Simulation summary

We ran r2SCAN meta-GGA on Hf2SnO5 (P21/c) and found that its V/N is 13.1 Å³ per atom.
When Cu2Si (I4/mmm) is calculated with r2SCAN meta-GGA, the heat of formation is 0.05 eV per atom.
We ran r2SCAN meta-GGA on FeRuPtGe (Pmn21) and found that its computed band gap E_g is 0.00 eV.
In the lab, Ti5CN4 (alloy, Fm-3m) shows a Young's modulus of 451 GPa (298 K, sound velocity). When Ti5CN4 (R-3m) is calculated with r2SCAN meta-GGA, the shear modulus is 205 GPa and the tensile modulus is 497 GPa.
When CaBe2As2 (P-3m1) is calculated with r2SCAN meta-GGA, the heat of formation is -0.76 eV per atom.
We ran r2SCAN meta-GGA on KC3H (Imma) and found that its V/N is 13.9 Å³ per atom.
When the (011) surface of LaNiGa (P21/c) (no spin) is calculated with r2SCAN meta-GGA, the WF is 2.64 eV.
In the lab, PrSi2 (I41/amd) shows a band gap of 0 eV (tetragonal, metallic, no gap). We ran r2SCAN meta-GGA on praseodymium disilicide (I41/amd) (remark: 4f levels left out) and found that its computed band gap E_g is 0.00 eV.
We ran derived from HSE06, and from the study of self-trapping (r²SCAN, with the carrier's self-interaction removed), with any spin-orbit correction on barium orthotellurate (P-1) and found that its computed electron polaron level relative to the valence band maximum, with any spin-orbit correction to E_g is 2.59 eV.
We ran r2SCAN meta-GGA on Heusler Co2TiGe and found that its V/N is 12.2 Å³ per atom.
We ran r2SCAN meta-GGA on Li4Mg24Zn8Hf3O40 (P1) and found that its heat of formation is -2.65 eV per atom.
When Hf2Pt2N (P-3m1) is calculated with r2SCAN meta-GGA, the crystal density is 15.96 g/cc, the decomposition energy (negative if stable) is 334 meV atom⁻¹, the cohesive energy per atom is 6.91 eV per atom and the total density of states (TDOS) at E_F is 0.51 per eV per atom.
We ran r²SCAN+U on a neutral vacant O site in MgNi2(BO3)2 (Pnnm) (in the oxygen-rich limit) and found that its defect formation energy is 7.04 eV.
When K2Cu7ZnS6 (Cmm2) is calculated with r2SCAN meta-GGA, the magnetic moment is 0.00 Bohr magnetons per atom.
We ran r2SCAN meta-GGA on Sr4CuAsS3 (P63/mmc) and found that its V/N is 25.8 Å³ per atom.
We ran G0W0 with spin-orbit coupling on YAgTe2 (P-421m) and found that its computed band gap E_g is 1.67 eV.
When Cu3Ta4O12 (Im-3) is calculated with r²SCAN, harmonic, the minimum optical phonon frequency at q = 0 (r2SCAN, imaginary given as negative) is 36 cm⁻¹, the r2SCAN wavenumber of the highest optical mode at Γ excluding the non-analytical term is 842 cm⁻¹, the ω_min at cell-doubling q-points (r2SCAN, negative if imaginary) is 45 cm⁻¹, the phonon ω_min (r2SCAN, negative if imaginary, else 0) is 0 cm⁻¹, the upper limit of the r2SCAN phonon spectrum is 880 cm⁻¹ and the r²SCAN mean phonon frequency is 328 cm⁻¹.
We ran r2SCAN meta-GGA on the (111) surface of Mg4Rh7As6 (Im-3m) (remark: on the Rh side of (111), next to Rh) and found that its CH4 dissociation barrier relative to the adsorbed molecule at the r2SCAN level is 1.08 eV, its r2SCAN CH4(g) dissociative chemisorption barrier is 0.97 eV, its DFT-r2SCAN energy of side-by-side CH4 dissociation products is 0.32 eV and its DFT-r2SCAN transition-state energy for bond cleavage in CH4 is 0.97 eV.
We ran r2SCAN meta-GGA on Sc2ZrTa2C4 (R-3m) and found that its computed band gap E_g is 0.00 eV.
We ran HSE06 hybrid DFT on Tb2Hf2O7 (Ama2) and found that its crystal density is 9.16 g/cc and its decomposition energy (negative if stable) is 27 meV atom⁻¹.
We ran HSE06 hybrid DFT on AgZn4S4Cl (P213) and found that its computed E_g^dir is 2.92 eV.
We ran r2SCAN meta-GGA on ScCu24Al7 (Fm-3m) and found that its magnetic moment is 0.00 Bohr magnetons per atom.
When Ca5Te3 (P4/nmm) is calculated with r²SCAN+rVV10, the K_0 is 31 GPa.
We ran the study of a defect (r²SCAN, along one configuration coordinate) on a Ni atom occupying a Cu lattice site in Cs3LiCu2Te2S (Cmcm) and found that its full width at half maximum of the defect emission at 300 K is 0.36 eV and its defect Huang-Rhys factor S is 23.4.